Q: What does BLYP give for In2CoSn [P63/mmc]?
A: The density of states within about 0.2 eV of the Fermi level is 0.749 states/eV per atom, the spin polarisation near the Fermi level is -8.91 % and the largest spin moment on one atom is 0.602 μB.

Task: estimate the LAK result for BaSrWAlO6 [F-43m].
Answer: theoretical band gap 0.00 eV

Task: estimate the DFT (r2SCAN) result for orthorhombic InIrS [Pmn2_1] (remark: doubtful).
Answer: mean electron effective mass 1.83 electron masses

Task: estimate the hybrid DFT (HSE06) result for InAlBSb3 [Pmn21].
Answer: theoretical smallest direct gap 0.741 eV

Task: estimate the hybrid DFT (HSE06) result for Rh3Ni [P-6m2] (remark: not the ground state; doubtful).
Answer: theoretical band gap 0.00 eV

Task: estimate the DFT-PBEsol result for NaCd2GaO4 [I-42m] (remark: without LO-TO splitting).
Answer: highest zone-center phonon frequency 617 cm⁻¹

Task: estimate the optB86b-vdW result for orthorhombic IrMn [Cmmm] (remark: not the ground state).
Answer: net magnetic moment 0.65 μB per atom

Q: What does DFT-PBEsol give for trigonal VTaN [P-3m1]?
A: The resistivity times mean free path, ρλ (in the basal plane) is 10.00 10⁻¹⁶ Ω m², the resistivity times mean free path, ρλ (along c) is 10.74 10⁻¹⁶ Ω m², the Poisson's ratio (Hill average) is 0.314, the longitudinal speed of sound in a polycrystal is 5.977 km/s, the transverse speed of sound in a polycrystal is 3.110 km/s and the elastic Debye temperature is 455.1 K.

Q: What does SevenNet-0 (machine-learned potential) give for trigonal Mo2InKO8 [P-3m1]?
A: The elastic constant C44 is 9.73 GPa, the Poisson's ratio (Hill average) is 0.315, the longitudinal speed of sound in a polycrystal is 3.535 km/s, the transverse speed of sound in a polycrystal is 1.836 km/s and the elastic Debye temperature is 228.6 K.

Q: What does PET-MAD-S 1.6 (machine-learned potential) give for hexagonal BaGeP [P-6m2]?
A: The formation energy is -0.69 eV per atom.

Task: estimate the DFT (r2SCAN) result for rhombohedral ordered Mg0.75Cd0.25Se0.5Te0.5 [R3m] (remark: doubtful: two programs disagree under PBEsol).
Answer: lattice constant c 43.26 Å

Q: What does DFT (r2SCAN) give for monoclinic FeRbS2 [C2/c] (same cell size and shape as RbFeSe2)?
A: The net magnetic moment is 0.00 μB per atom.

Q: What does DD-RSH-CAM give for tetragonal Ga2SiS [I-42d] (uniaxially strained by +2% along [100], zero transverse strain) (remark: doubtful: the step to a band edge, which was taken from another method's bands, may not hold here)?
A: The theoretical band gap is 2.07 eV.

Q: What does rVV10 give for monoclinic ordered Nb2CSe0.5S0.5Te [Cm]?
A: The lowest optical phonon at the zone centre (negative if imaginary) is 88.10 cm⁻¹.

Task: estimate the SOGGA11 result for tetragonal tantalum monoarsenide [I4_1md] (+1.5% uniaxial strain parallel to [001]) (remark: without LO-TO splitting).
Answer: highest zone-center phonon frequency 239 cm⁻¹
In the lab, unstrained TaAs (non-centrosymmetric body-centred tetragonal, I41md) shows a highest zone-centre phonon of 260.9 cm⁻¹ (single crystal, 300 K, polarized Raman scattering).

Q: What does PET-OMat-S (machine-learned potential) give for LiY2AuO2Te2 [P-4m2] (+1.6% uniaxial strain along [100])?
A: The volume is 20.3 Å³ per atom.